Computed values

Crystal	Space group	Case	Functional	Remark	Result	measured
intermetallic MoAgNi2	I4/mmm, no. 139	-	HISS	-	electronic density of states near the Fermi level (within about 0.2 eV) 0.592 states/eV per atom; mean Fermi velocity ⟨vF⟩ 4.119 10⁵ m/s	-
ScAu2Sb (scandium gold antimonide)	I4/mmm, no. 139	-	rev-vdW-DF2	-	electronic density of states near the Fermi level (within about 0.2 eV) 0.403 states/eV per atom; mean Fermi velocity ⟨vF⟩ 7.279 10⁵ m/s	-
intermetallic PdRh3	P4/mmm, no. 123	-	MS2	-	electronic density of states near the Fermi level (within about 0.2 eV) 1.355 states/eV per atom; mean Fermi velocity ⟨vF⟩ 3.751 10⁵ m/s	-
Sr2IrZnC (strontium iridium zinc carbide)	P4/mmm, no. 123	-	HSE	-	electronic density of states near the Fermi level (within about 0.2 eV) 0.427 states/eV per atom	-
intermetallic RhPb2	Fm-3m, no. 225	-	HSE	-	electronic density of states near the Fermi level (within about 0.2 eV) 0.401 states/eV per atom; mean Fermi velocity ⟨vF⟩ 9.305 10⁵ m/s	-
MgScGa	P63/mmc	-	DFT-LDA	-	electronic density of states near the Fermi level (within about 0.2 eV) 0.257 states/eV per atom	-
WC-type MoP	-	shear strain of +4.5% between the [0001] and [11-20] directions	HSE	-	electronic density of states near the Fermi level (within about 0.2 eV) 0.286 states/eV per atom; mean Fermi velocity ⟨vF⟩ 7.870 10⁵ m/s; strain energy 17.01 meV per atom; stress in shear 8.583 GPa	-
tau-AlMn	-	-	AM05	-	electronic density of states near the Fermi level (within about 0.2 eV) 0.559 states/eV per atom; mean Fermi velocity ⟨vF⟩ 4.554 10⁵ m/s; spin polarization ratio near the Fermi energy -41.56 %; largest on-site spin moment 2.246 Bohr magnetons	AlMn (τ, P4/mmm): ordered moment = 1.94 μB (for Mn)
MoSi2-type Ti2Pd	I4/mmm	-4.5% biaxial strain in the (100) plane	MS-B86bl	-	electronic density of states near the Fermi level (within about 0.2 eV) 0.775 states/eV per atom; mean Fermi velocity ⟨vF⟩ 3.578 10⁵ m/s; strain energy 48.72 meV per atom; average in-plane stress (tensile positive) -9.460 GPa	-
intermetallic ZrCrAu8	P4/m, no. 83	-	PBEsol+SOC	-	electronic density of states near the Fermi level (within about 0.2 eV) 0.405 states/eV per atom; largest on-site spin moment 3.504 Bohr magnetons; maximum absolute local orbital moment 0.039 Bohr magnetons	-
Ba2MnZn2As2O2	I4/mmm	-0.5% biaxial strain in the (001) plane	r²SCAN+rVV10	-	electronic density of states near the Fermi level (within about 0.2 eV) 0.055 states/eV per atom; spin polarization ratio near the Fermi energy 40.03 %; largest on-site spin moment 4.149 Bohr magnetons; strain energy 0.515 meV per atom; average in-plane stress (tensile positive) -0.874 GPa	-
intermetallic WRuCu2	I-4m2, no. 119	-	HSE	-	electronic density of states near the Fermi level (within about 0.2 eV) 0.297 states/eV per atom; mean Fermi velocity ⟨vF⟩ 4.043 10⁵ m/s	-
fluorite-type Al2Au	-	-	GW (G0W0@PBE)	-	electronic density of states near the Fermi level (within about 0.2 eV) 0.296 states/eV per atom; mean Fermi velocity ⟨vF⟩ 11.12 10⁵ m/s	-
TaNb3AsBi3	Pmm2, no. 25	-	OFR2	-	electronic density of states near the Fermi level (within about 0.2 eV) 0.273 states/eV per atom	-
ZnGeAs2	P-4m2	-	r²SCAN	-	electronic density of states near the Fermi level (within about 0.2 eV) 0.034 states/eV per atom; total-energy difference E − E_I-42d 27.21 meV per atom	-
Au3Ag2Sn	R32	on the lattice of Au3In2Sn	optB86b-vdW	-	electronic density of states near the Fermi level (within about 0.2 eV) 0.362 states/eV per atom	-
BaSrF2 (barium strontium fluoride)	R-3m, no. 166	+3% biaxial (0001) strain at constant perpendicular cell length	r²SCAN	-	electronic density of states near the Fermi level (within about 0.2 eV) 0.234 states/eV per atom; mean Fermi velocity ⟨vF⟩ 2.782 10⁵ m/s; strain energy 12.82 meV per atom; average in-plane stress (tensile positive) 2.241 GPa	-
Cu	Fm-3m	+1% uniaxial strain along [110]	optB86b-vdW	-	electronic density of states near the Fermi level (within about 0.2 eV) 0.298 states/eV per atom; mean Fermi velocity ⟨vF⟩ 11.04 10⁵ m/s; directionally averaged bare plasma frequency 9.037 eV; directionally averaged resistivity–mean free path product 6.693 10⁻¹⁶ Ω m²; strain energy 0.539 meV per atom; uniaxial stress (tension positive) 1.407 GPa	unstrained Cu (Fm-3m): plasma energy = 8.8 eV (Drude fit to optical data)
Fe2Mn4GeSi	P-4m2, no. 115	under 4 GPa	HSE	doubtful: it relaxed to a cell whose proportions differ from the given one's by over 8%	electronic density of states near the Fermi level (within about 0.2 eV) 0.369 states/eV per atom; spin polarization ratio near the Fermi energy -42.38 %; largest on-site spin moment 4.093 Bohr magnetons	-
intermetallic Co2AgSn4	R-3m, no. 166	-	r²SCAN+rVV10	-	electronic density of states near the Fermi level (within about 0.2 eV) 0.497 states/eV per atom	-
intermetallic Ru2CuAl3	Cmmm, no. 65	-	HSE	-	electronic density of states near the Fermi level (within about 0.2 eV) 0.207 states/eV per atom; G_VRH 116.8 GPa; Young's modulus E in the Hill approximation 290.8 GPa; Poisson's ratio (Voigt–Reuss–Hill average) 0.245; polycrystalline longitudinal elastic wave velocity vl 6.864 km/s; transverse sound velocity vt of the polycrystalline aggregate 3.988 km/s	-
ZrPt2Se6	P-3m1	-	DFT-LDA	-	electronic density of states near the Fermi level (within about 0.2 eV) 0.134 states/eV per atom	-
GaNb2C MAX phase	P63/mmc, no. 194	(0001)-plane biaxial strain: -0.75%	DFT-LDA	-	electronic density of states near the Fermi level (within about 0.2 eV) 0.430 states/eV per atom	-
Ge6SiC	P3m1, no. 156	(0001)-plane biaxial strain: +1.5%	GFN1-xTB (tight binding)	-	electronic density of states near the Fermi level (within about 0.2 eV) 0.145 states/eV per atom; strain energy 5.303 meV per atom; average in-plane stress (tensile positive) 2.527 GPa	-